Compound	Space group	System	Functional	Remark	Result	expt.
Cs₂FCl	R3̄m	-	GGA-PBEsol	-	lowest zone-centre optic mode frequency (negative when imaginary) 46.55 cm-1	-
R8 Ge	-	-	GGA-PBEsol	-	incompressibility 64 GPa	Ge (Fd-3m): bulk modulus 77 GPa (298 K)
YScIn₂Al₂N₆	P3m1	-0.5% [0001] uniaxial strain	PET-OMAD-S+D3(BJ) (machine-learned potential)	-	V/N 11 Å3/atom	-
LiCrS₂	C2/m	-	MACE-MPA-0 (machine-learned potential)	-	V/N 16 Å3/atom	LiCrS2 (P-3m1): volume 15.57 Å³/atom (diffraction)
SbCoO₂S	Pmm2	-	GGA-PBEsol	not the ground state	theoretical band gap 0.0 eV	-
Ba2ZrNbO6	P4/mmm	-	GGA-PBE	-	ρ 6.291 g/cm3; average nearest-neighbor distance ⟨dNN⟩ 2.247 Å; unit-cell edge length a 4.181 Å; c-axis lattice parameter 8.378 Å; mean Ba-site bond distance (CN = 12) 2.958 Å	-
Lu₃ScAg₄	Im3̄m	at the lattice parameters of ScCd₃Ag₄	LDA	-	electronic DOS g(EF) 0.601 states/eV per atom	-
Mo2Re2SSe7	P3m1	at 2 GPa	r²SCAN+D3(BJ)	-	relative volume change -3.987 %	-
ScHS₂	Cmc2₁	+1.5% (010) biaxial strain, out-of-plane dimension fixed	PBE+D3(BJ)	-	theoretical direct band gap 1.773 eV	-
Heusler Ni₂ZnGe	-	P = 3 GPa	PET-OMat-S (machine-learned potential)	-	lowest zone-centre optic mode frequency (negative when imaginary) 150.4 cm-1	-
VNbO₄	P2₁/c	opposite spins on successive (001) layers	GGA-PBE	-	unit-cell edge length a 5.599 Å; b 4.735 Å; c-axis lattice parameter 5.605 Å; ρ 5.149 g/cm3; average nearest-neighbor distance ⟨dNN⟩ 1.995 Å	-
MoSSe	P6̄m2	under biaxial strain of +1% in the (0001) plane	PET-OMAD-S+D3(BJ) (machine-learned potential)	-	V/N 18 Å3/atom	-
trigonal Te	P3₂21	P = 0.5 GPa	SevenNet-l3i5+D3(BJ) (machine-learned potential)	doubtful: it relaxed to a cell whose proportions differ from the given one's by over 8%	V/N 31 Å3/atom	Te (P3221) at ambient pressure: volume 33.77 Å³/atom (diffraction)
L12 PtAu3	Pm-3m	-	revPBE	doubtful: the k-mesh, or the interpolation on it, may be too coarse	electronic DOS in a window of about ±0.2 eV centered on the Fermi energy 0.473 states/eV per atom; mean magnitude of the group velocity on the Fermi surface 6.654 10⁵ m/s	-
BaSrHf₂O₆	Pmm2	-	r²SCAN	doubtful	directionally averaged hole effective mass (harmonic mean) 1.303 mₑ	-
AlBNSb	R3m	at the lattice parameters of AlBNAs	GGA-PBEsol	-	electronic DOS in a window of about ±0.2 eV centered on the Fermi energy 0.143 states/eV per atom	-